- silver zirconium chloride (AgZrCl7) in P-1: r²SCAN+rVV10 density 3.13 g/cm³, energy above competing phases 42 meV/atom, cohesive energy 3.41 eV/atom
- rubidium silver niobium sulfide (Rb2AgNbS4) in Fddd: r²SCAN volume 30.1 Å³ per atom; vs measured: volume 29.60 Å³/atom (diffraction)
- lithium aluminum carbide (LiAlC) in F-43m: the learned potential PET-MAD height above the crystal of the lowest other structure that a search finds -26 meV per atom
- cesium platinum gold selenide (CsPt2AuSe4) in Cmmm: r²SCAN+rVV10 formation energy -0.46 eV per atom
- sodium niobium fluoride (NaNbF6) in C2/m: r²SCAN+U formation energy -3.38 eV per atom
- Y-Co compound YCo5 in P6/mmm: r²SCAN volume 13.7 Å³ per atom; vs measured: volume 14.02 Å³/atom (diffraction)
- Sr2TiSiO6 in Fm-3m: HSE formation energy -3.10 eV per atom
- Ba2IrNbO6 in Fm-3m: HSE calculated band gap 2.96 eV
- MgVSiO4 in Pnma: r²SCAN density 3.75 g/cm³, energy above competing phases 11 meV/atom, cohesive energy 6.04 eV/atom
- ferroelectric perovskite CdTiO3 in Pna21: r²SCAN magnetic moment 0.00 μB per atom
- iron cobalt silicide (FeCoSi) in Pnma: r²SCAN largest atomic moment 2.60 μB, magnetisation 1.20 T, size of the spin polarisation at Fermi level 45 %
- AgP2O6 in Pbam: r²SCAN formation energy -1.78 eV per atom
- FeCoAs2 in P21/m: r²SCAN formation energy -0.13 eV per atom
- Li2SeCl6 in P42/mnm: r²SCAN+rVV10 volume 21.4 Å³ per atom
- NbReO4Cl4 in Amm2: r²SCAN+rVV10 volume 20.8 Å³ per atom
- Ta-Os compound Ta3Os in Fm-3m: r²SCAN bulk modulus 260 GPa
- RbTaO3 in P4mm: r²SCAN density 6.44 g/cm³, energy above competing phases 25 meV/atom, cohesive energy 6.27 eV/atom
- Re-Ni-Ir compound Re2NiIr in Cmcm: r²SCAN magnetic moment 0.00 μB per atom
- BPO4 in F-43m: r²SCAN density 2.21 g/cm³, energy above competing phases 137 meV/atom, cohesive energy 5.83 eV/atom; vs measured: BPO4 (high-cristobalite type, I-4): density 2.802 g/cm³ (X-ray density)
- zirconium iridium boride (Zr3Ir5B2) in P4/mbm: GGA-PBE volume 14.8 Å³ per atom
- Cr-Fe-Ni compound CrFe2Ni in P4/mmm: r²SCAN largest atomic moment 2.93 μB, magnetisation 0.47 T, size of the spin polarisation at Fermi level 79 %
- Hf2OsIr5 in I4/mmm: r²SCAN volume 15.3 Å³ per atom
- CsLuCdTe3 in Cmcm: HSE calculated band gap 2.27 eV
- La2Th3P5 in I4/mmm: r²SCAN density 7.17 g/cm³, energy above competing phases 15 meV/atom, cohesive energy 6.04 eV/atom, states at Fermi level 0.39 per eV per atom
- NaAg(CN)2 in C2/c: r²SCAN magnetic moment 0.00 μB per atom
- ordered inverse spinel Mg2VO4 in P4122: r²SCAN+U calculated least direct gap 1.05 eV
- CsPb2IBr4 in I4/mcm: r²SCAN+rVV10 density 5.80 g/cm³, energy above competing phases 35 meV/atom, cohesive energy 3.04 eV/atom
- palladium chloride (PdCl2) in P-1: r²SCAN+rVV10 density 4.36 g/cm³, energy above competing phases 14 meV/atom, cohesive energy 3.05 eV/atom; vs measured: PdCl2 (phase not stated): cohesive energy 2.83 eV per atom (heats of formation); PdCl2 (rhombic, Pnnm): density 4 g/cm³
- CsHg3SbO6 in R-3: r²SCAN+rVV10 volume 22.4 Å³ per atom
- CsLiSn2 in Fd-3m: HSE calculated least direct gap 1.00 eV
- TlInSi2Se6 in Fdd2: r²SCAN+rVV10 formation energy -0.58 eV per atom
- cadmium manganese oxide (CdMn2O4) in I41/a: GGA-PBE density 5.58 g/cm³, energy above competing phases 11 meV/atom, cohesive energy 4.50 eV/atom; vs measured: CdMn2O4 (I41/amd): density 5520 kg/m³